Computed values

## Cu3PSe4 (space group I-42m), As substituting for P, 1 in 4
HISS results
theoretical max. energy gap near EF: 1.398 eV
theoretical HOMO-LUMO energy gap ΔEHL: 1.398 eV
measured: undoped Cu3PSe4 (Pmn21): band gap = 1.4 eV (powder, 295 K, diffuse reflectance)

## Ga3AlN2P2 (space group Amm2)
r2SCANh results
theoretical max. energy gap near EF: 0.444 eV
theoretical HOMO-LUMO energy gap ΔEHL: 0.444 eV

## wolframite indium tantalate (space group P2/c), Ge-for-Ta substitution, 1/4 substitution
HSE06 results
theoretical max. energy gap near EF: 3.717 eV
theoretical HOMO-LUMO energy gap ΔEHL: 0.638 eV
cell spin magnetic moment: 1 μ_B
largest local spin magnetic moment μ_spin: 0.369 μ_B

## Sr₆S₅Se (space group C2/m), Ba-for-Sr substitution (site 1 of 2), 1/24 substitution
AM05 results
theoretical max. energy gap near EF: 2.482 eV
theoretical HOMO-LUMO energy gap ΔEHL: 2.482 eV

## KTlSe₂ (space group I4/mcm), In-for-Tl substitution, 1/8 substitution
HISS results
theoretical max. energy gap near EF: 2.374 eV
theoretical HOMO-LUMO energy gap ΔEHL: 2.374 eV

## Cs₂PoCl₂Br₄ (space group I4/mmm), Bi-for-Po substitution, 1/4 substitution
HSE06 results
theoretical max. energy gap near EF: 2.555 eV
theoretical HOMO-LUMO energy gap ΔEHL: 0.718 eV
cell spin magnetic moment: 1 μ_B
largest local spin magnetic moment μ_spin: 0.139 μ_B

## SrGa₂B₂O₇ (space group R32)
DD-r2SCANH results
theoretical max. energy gap near EF: 8.097 eV
theoretical HOMO-LUMO energy gap ΔEHL: 8.097 eV

## Fr₂Zn₂Te₃ (space group P1̄), Bi-for-Te substitution (3-fold site), 1/15 substitution
HSE06 results
remark: doubtful: a missing or small moment may come from starting with too little spin, or none
theoretical max. energy gap near EF: 1.252 eV
theoretical HOMO-LUMO energy gap ΔEHL: 0.000 eV

## tetradymite-type Bi₂Se₂Te, Cl-for-Se substitution, 1/14 substitution
optB88-vdW results
theoretical max. energy gap near EF: 0.773 eV
theoretical HOMO-LUMO energy gap ΔEHL: 0.000 eV
measured: undoped Bi2Se2Te (alloy, R-3m): band gap = 0.25 eV (ARPES at 10-80 K)

## Mg₄AlTaO₈ (space group F4̄3m), W-for-Ta substitution, 1/4 substitution
HSE06 results
theoretical max. energy gap near EF: 3.103 eV
theoretical HOMO-LUMO energy gap ΔEHL: 1.720 eV
cell spin magnetic moment: 1 μ_B
largest local spin magnetic moment μ_spin: 0.759 μ_B

## Zn₆S₅Se (space group C222), neutral O at an interstitial site, 24-atom host supercell
M06-2X results
theoretical max. energy gap near EF: 5.689 eV
theoretical HOMO-LUMO energy gap ΔEHL: 5.689 eV

## NaH₂S₂O₄ (space group C2)
r2SCAN results
theoretical max. energy gap near EF: 3.989 eV
theoretical HOMO-LUMO energy gap ΔEHL: 3.989 eV

## Cd3Zn3S4Se2 (space group P-4m2)
HSEsol results
theoretical max. energy gap near EF: 2.055 eV
theoretical HOMO-LUMO energy gap ΔEHL: 2.055 eV

## SrNbNO₂ (space group Ima2), As-for-N substitution, 1/6 substitution
HSE06 results
theoretical max. energy gap near EF: 1.405 eV
theoretical HOMO-LUMO energy gap ΔEHL: 1.405 eV
measured: undoped SrNbNO2 (perovskite, I4/mcm): band gap = 1.8 eV (powder, UV-vis diffuse reflectance spectroscopy)

## galena (lead sulfide) (space group Fm3̄m), Mg-for-Pb substitution, 1/16 substitution
HSE06 results
theoretical max. energy gap near EF: 0.838 eV
theoretical HOMO-LUMO energy gap ΔEHL: 0.838 eV
measured: undoped PbS (Fm-3m): band gap = 0.42 eV (300 K)

## ordered In₀.₇₅Ga₀.₂₅As (space group P3m1)
CAM-B3LYP results
theoretical max. energy gap near EF: 2.545 eV
theoretical HOMO-LUMO energy gap ΔEHL: 2.545 eV
measured: In0.75Ga0.25As (alloy, F-43m): band gap = 0.57 eV (12 K, band-to-band photoluminescence peak)

## antiperovskite Na₃TeH, Sb-for-Te substitution, 1/8 substitution
r2SCAN+rVV10 results
theoretical max. energy gap near EF: 2.588 eV
theoretical HOMO-LUMO energy gap ΔEHL: 0.000 eV

## glaserite-type K₃YV₂O₈, Cl-for-O substitution (2-fold site), dopant: Cl, 12.5%
HSE06 results
theoretical max. energy gap near EF: 3.081 eV
theoretical HOMO-LUMO energy gap ΔEHL: 0.574 eV
cell spin magnetic moment: 1 μ_B
largest local spin magnetic moment μ_spin: 0.955 μ_B

## In₄Al₂P₅As (space group Cm), neutral In monovacancy (site 2 of 4), 48-atom host supercell
r2SCAN+D3(BJ) results
theoretical max. energy gap near EF: 1.143 eV
theoretical HOMO-LUMO energy gap ΔEHL: 0.089 eV

## BaAg₂Te₂ (space group Pnma), S-for-Te substitution (site 2 of 2), 1/16 substitution
HSE06 results
theoretical max. energy gap near EF: 1.377 eV
theoretical HOMO-LUMO energy gap ΔEHL: 1.377 eV

## tetragonal zinc orthotitanate, Cd-for-Zn substitution (4-fold site), 1/8 substitution
CAM-B3LYP results
theoretical max. energy gap near EF: 7.343 eV
theoretical HOMO-LUMO energy gap ΔEHL: 7.343 eV
measured: undoped Zn2TiO4 (cubic inverse spinel, Fd-3m): optical gap = 3.56 eV (direct Tauc plot, phase assigned within multiphase powder, diffuse reflectance Tauc plot)

## TeOSe (space group P2₁/m), neutral O monovacancy, 24-atom host supercell
RS-DDH results
theoretical max. energy gap near EF: 1.371 eV
theoretical HOMO-LUMO energy gap ΔEHL: 1.371 eV

## LaY₂AlO₆ (space group Pmn2₁), Ca-for-La substitution, 1/4 substitution
HSE06 results
theoretical max. energy gap near EF: 3.436 eV
theoretical HOMO-LUMO energy gap ΔEHL: 1.522 eV
cell spin magnetic moment: 1 μ_B
largest local spin magnetic moment μ_spin: 0.376 μ_B

## Al₇P₆As (space group R3m)
r2SCAN results
theoretical max. energy gap near EF: 1.634 eV
theoretical HOMO-LUMO energy gap ΔEHL: 1.634 eV

## Bi₂MoO₆ (space group P4₂/mnm)
mTASK results
theoretical max. energy gap near EF: 1.434 eV
theoretical HOMO-LUMO energy gap ΔEHL: 1.434 eV
measured: Bi2MoO6 (orthorhombic Aurivillius, Pca21): band gap = 2.56 eV (powder, UV-vis diffuse reflectance)

## PbSnSeTe (space group P2/m), neutral Pb antisite on the Sn site, 32-atom host supercell
HISS results
remark: doubtful: the cells may differ in a second way, such as a distortion that only some of them made, so their differences needn't come from the stated change
theoretical max. energy gap near EF: 0.394 eV
theoretical HOMO-LUMO energy gap ΔEHL: 0.394 eV

## hexagonal GaTe (space group P63/mmc), Pt substituting for Te, 1 in 16
DD-RSH-CAM results
theoretical max. energy gap near EF: 0.717 eV
theoretical HOMO-LUMO energy gap ΔEHL: 0.717 eV
measured: GaTe (P63/mmc): smallest direct gap = 1.45 eV (film, optical transmission)

## 2H-ScCuO₂ (space group P6₃/mmc), Ga-for-Cu substitution, 1/8 substitution
DD-r2SCANH results
theoretical max. energy gap near EF: 2.125 eV
theoretical HOMO-LUMO energy gap ΔEHL: 2.125 eV
measured: undoped ScCuO2 (phase not stated): band gap = 3.5 eV

## LuGaB₂O₆ (space group R3̄), N-for-O substitution, dopant: N, 8.33%
r2SCAN results
remark: doubtful
theoretical max. energy gap near EF: 3.037 eV

## ScAlNb₂O₈ (space group Cm), neutral Nb self-interstitial, 36-atom host supercell
LDA results
remark: doubtful: the moment doesn't fit the electron count, so bands are partly filled on this k-mesh
theoretical max. energy gap near EF: 2.587 eV
theoretical HOMO-LUMO energy gap ΔEHL: 0.000 eV

## RbC₂N₂I₃ (space group Pmmn), neutral N monovacancy, 32-atom host supercell
r2SCAN results
theoretical max. energy gap near EF: 1.201 eV
theoretical HOMO-LUMO energy gap ΔEHL: 0.861 eV

## minium (red lead), Zr-for-Pb substitution (6-fold site), 1/12 substitution
HISS results
theoretical max. energy gap near EF: 2.844 eV
theoretical HOMO-LUMO energy gap ΔEHL: 2.844 eV
measured: undoped Pb3O4 (red lead, P42/mbc): band gap = 2.14 eV